First-principles data

half-Heusler ScAuSn (space group F-43m), +1.5% uniaxial strain along [001] | r²SCAN | atomic volume 22.6 Å³ per atom [measured: unstrained ScAuSn (F-43m): volume = 22.04 Å³/atom (diffraction)]
WSeO6 (space group P4mm) | PBEsol (remark: doubtful: the gap is so narrow that the bands may be inverted) | orientationally averaged effective hole mass (harmonic average) 1.506 m_0
SSe2TeZn4 (space group P3m1), -1% isotropic strain within the (0001) plane | PET-OMAD-S (machine-learned potential) | atomic volume 22.6 Å³ per atom
B2 RuSc (space group Pm-3m), +1.5% isotropic strain within the (001) plane | PBE | density of electronic states g(E) within roughly 0.2 eV on either side of the Fermi level 0.987 states/eV per atom | mean magnitude of the group velocity on the Fermi surface 4.854 10⁵ m/s | strain energy Es 5.658 meV atom⁻¹ | ⟨σ∥⟩ (tension positive) 3.827 GPa
hexagonal MoP, (0001) biaxial strain, ε∥ = +2%, ε⊥ = 0 | PBE | density of electronic states g(E) within roughly 0.2 eV on either side of the Fermi level 0.467 states/eV per atom | mean magnitude of the group velocity on the Fermi surface 5.371 10⁵ m/s | strain energy Es 15.54 meV atom⁻¹ | ⟨σ∥⟩ (tension positive) 8.336 GPa
SnSi3O8 (space group C2) | LDA | unit-cell edge length a 7.006 Å | b lattice parameter 6.949 Å | c lattice constant 7.077 Å | mass per unit volume 3.190 g/cm³ | mean NN distance 1.645 Å | interaxial angle β in the conventional cell 90.18 °
Co4AlSiO8 (space group F-43m), -2.4% uniaxial strain along [111] | PBE | unit-cell edge length a 8.193 Å | mass per unit volume 5.061 g/cm³ | mean NN distance 1.804 Å | minimum distance from O to its nearest neighbors 1.673 Å | maximum distance from O to its first-shell neighbors 1.776 Å | mean lateral strain ε_lat 0.778 %
Cs2Sr2Cl3Br3 (space group P-4m2) | PBEsol+D3 (remark: doubtful) | orientationally averaged effective hole mass (harmonic average) 2.041 m_0
15R-CSi (space group R3m), uniaxially strained by +1% along [0001] | GFN1-xTB (tight binding) | orientationally averaged effective hole mass (harmonic average) 0.996 m_0 | strain energy Es 1.492 meV atom⁻¹ | uniaxial stress (tension positive) 4.198 GPa [measured: unstrained CSi (phase not stated): hole mass = 1 m_e]
Ag2NaPS4 (space group I-4) | LDA | atomic volume 21.1 Å³ per atom
Al4NiPt3 (space group R3), +1.2% isotropic strain within the (0001) plane | PBEsol | strain energy Es 3.890 meV atom⁻¹ | ⟨σ∥⟩ (tension positive) 3.707 GPa
B2NP (space group Cmm2), under an applied pressure of 4 GPa | r2SCAN+D3(BJ) | unit-cell edge length a 2.807 Å | b lattice parameter 6.633 Å | c lattice constant 4.992 Å | mass per unit volume 2.380 g/cm³ | mean NN distance 1.549 Å | minimum distance from B to its nearest neighbors 1.447 Å
GeSiO4 (space group P21/c), -0.5% uniaxial strain along [010] | PBEsol | unit-cell edge length a 5.130 Å | b lattice parameter 4.301 Å | c lattice constant 5.129 Å | mass per unit volume 5.297 g/cm³ | mean NN distance 1.787 Å | minimum distance from Ge to its nearest neighbors 1.863 Å
NbP2Ta (space group Imm2), -2% isotropic strain within the (001) plane | PBE | maximum distance from Ta to its first-shell neighbors 2.528 Å | strain along the (001) plane normal 2.036 %
AlGaN3Sc (space group Imm2) | PBE (remark: doubtful) | ε(0) 79.0
WVC2 (space group Pmm2) | revPBE | density of electronic states g(E) within roughly 0.2 eV on either side of the Fermi level 0.766 states/eV per atom | mean magnitude of the group velocity on the Fermi surface 2.848 10⁵ m/s
Na3NbO9Ta2 (space group P-3m1) | SevenNet-l3i5 (machine-learned potential) | isotropic shear modulus μ (Hill approximation) 99.82 GPa | VRH-averaged elastic modulus E 254.5 GPa | C11 314.0 GPa | C12 108.1 GPa | C13 143.2 GPa | C33 278.8 GPa
CdCu (space group Pm-3m), +1% isotropic strain within the (001) plane | LAK | calculated Eg 0.00 eV
FeNi (space group Pm-3m), on the lattice of FePd | AM05 | net magnetization 1.86 μB/atom [measured: unstrained Fe0.5Ni0.5 (alloy, Fm-3m): saturation moment per atom = 1.65 μB (magnetisation)]
BaO6SrTi2 (space group Fm-3m) | PW91 | calculated Eg 1.79 eV [measured: Ba0.5Sr0.5TiO3 (alloy, Pm-3m): optical gap = 3.96 eV (film)]
Ga3P2As (space group P3m1) | PBEsol (remark: without LO-TO splitting) | highest-frequency Γ mode without LO–TO splitting 366 cm⁻¹
LiMnO2 (space group P2/c), at 2 GPa | PBE0 | calculated Eg 4.09 eV
Hf2Si4TaV (space group Pmmm) | PET-MAD-S 1.6 (machine-learned potential) | lowest ω_opt(Γ) (< 0 if imaginary) -104.2 cm⁻¹
ZnSiN2 (space group P3m1) | LDA | orientationally averaged effective hole mass (harmonic average) 0.715 m_0 | isotropic shear modulus μ (Hill approximation) 100.5 GPa | VRH-averaged elastic modulus E 257.9 GPa | C11 340.5 GPa | C12 134.6 GPa
La2YLuO6 (space group P3m1), +1.5% uniaxial strain along [11-20] | CHGNet 0.3.0 (machine-learned potential) | atomic volume 15.0 Å³ per atom
δ-CsI3Pb | WC | atomic volume 43.8 Å³ per atom [measured: volume = 47.46 Å³/atom (295 K, diffraction)]
CGe7 (space group P3m1), -0.8% isotropic strain within the (0001) plane | PBEsol | atomic volume 19.8 Å³ per atom
Cd6S3Se2Te (space group P31m) | Stillinger-Weber (force field) | atomic volume 27.2 Å³ per atom
hexagonal La2O3 (space group P-3m1) | PBEsol | atomic volume 15.9 Å³ per atom [measured: La2O3 (Ia-3): volume = 18.62 Å³/atom (diffraction)]
HfN3V2 (space group I4/mmm) | PBEsol | density of electronic states g(E) within roughly 0.2 eV on either side of the Fermi level 0.611 states/eV per atom
NbMoN2 (space group P-6m2), at 15 GPa | WC | density of electronic states g(E) within roughly 0.2 eV on either side of the Fermi level 0.357 states/eV per atom
SnS2 (space group I-42d) | WC (remark: doubtful: it relaxed to a cell whose proportions differ from the given one's by over 8%) | atomic volume 26.9 Å³ per atom